DFT results

Task: estimate the PBE+D3(BJ) result for LaTe3 in Cmcm.
Answer: computed VBM–CBM gap 0.00 eV
Experiment gives it a band gap of 0 eV (a metal, no gap).

Q: What does DFT-PBEsol give for Ba2TiSnO6 in #25 (+1.5% axial strain in the [001] direction)?
A: The computed VBM–CBM gap is 1.65 eV.

Q: What does optB88-vdW give for WSe2 in P63/mmc (on the lattice of WS2)?
A: The computed VBM–CBM gap is 0.73 eV.
In experiments on unstrained WSe2 (layer-type, P63/mmc), the band gap is 1.2 eV.

Q: What does DFT-PBEsol give for CoNi3Si8 in #221 (+1.5% biaxial strain in (001), no Poisson relaxation)?
A: The computed VBM–CBM gap is 0.00 eV.

Q: What does DFT-PBE give for SnPtSe4 in P-3m1 (+1.5% uniaxial strain along [11-20])?
A: The computed VBM–CBM gap is 0.00 eV.

Q: What does HSE06@PBE give for disodium telluride (Na2Te) in #194?
A: The computed VBM–CBM gap is 1.65 eV.

Task: estimate the HSE06@PBE result for Ga3P2As in #156 (+1.6% isotropic strain within the (0001) plane).
Answer: computed VBM–CBM gap 1.73 eV

Task: estimate the DFT-r2SCAN result for MnGeCl6 in #146.
Answer: computed VBM–CBM gap 1.48 eV

Task: estimate the DFT-HSE06 result for GaBP2 in #115.
Answer: computed VBM–CBM gap 1.02 eV

Q: What does DFT-HSE06 give for Ge7Si in Amm2?
A: The computed VBM–CBM gap is 0.82 eV.

Q: What does TPSS give for Sr2TiZrO6 in #123?
A: The computed VBM–CBM gap is 2.44 eV.

Task: estimate the DFT-HSE06 result for rock-salt NaCl.
Answer: computed VBM–CBM gap 6.57 eV
When it is measured, the band gap is 8.5 eV (NaCl type).

Q: What does DFT-HSE06 give for silver orthothiophosphate (Ag3PS4) in #121?
A: The computed VBM–CBM gap is 2.09 eV.
As measured, Ag3PS4 (Pmn21) has an optical gap of 2.43 eV (at room temperature, by diffuse reflectance).

Q: What does DFT-PBEsol give for HfSnS3Se in #156 (-1.2% axial strain in the [1-100] direction)?
A: The computed VBM–CBM gap is 0.29 eV.

Q: What does WC give for Li4NCl in R-3m (-1% biaxial strain in the (0001) plane)?
A: The computed VBM–CBM gap is 1.66 eV.

Task: estimate the DFT-r2SCAN result for CaHgGeSb2 in #187 (-1.6% isotropic strain within the (0001) plane).
Answer: computed VBM–CBM gap 0.00 eV

Task: estimate the PBE0@PBE result for GeSi2N4 in #6.
Answer: computed VBM–CBM gap 5.97 eV

Q: What does vdW-DF-C09 give for cubic gallium(III) antimonide?
A: The computed VBM–CBM gap is 0.00 eV.
Experimentally, it has a band gap of 0.81 eV (zincblende, 4 K).

Task: estimate the WC result for ZnO in Fm-3m (on the lattice of NiO).
Answer: computed VBM–CBM gap 1.72 eV
Experiment gives unstrained ZnO (hexagonal) a band gap of 3.2 eV (300 K, direct).

Task: estimate the DFT (LDA) result for B1 magnesium monosulfide.
Answer: computed VBM–CBM gap 2.48 eV

Q: What does PBE0@PBE give for CaPbHf2O6 in #25?
A: The computed VBM–CBM gap is 5.39 eV.

Q: What does DFT-PBE give for MgCd2SSe2 in #44 (-3.6% isotropic strain within the (001) plane)?
A: The computed VBM–CBM gap is 1.09 eV.

Task: estimate the GFN1-xTB (tight binding) result for a 2D sheet of ordered W0.5Mo0.5S2 (uniaxial strain εyy = +1.5%, y in-plane and ⊥ shortest lattice vector).
Answer: computed VBM–CBM gap 0.00 eV

Task: estimate the DFT-PBEsol result for wurtzite magnesium monoxide in #186.
Answer: computed VBM–CBM gap 3.37 eV
In the lab, MgO (rock salt, Fm-3m) shows a band gap of 7.83 eV.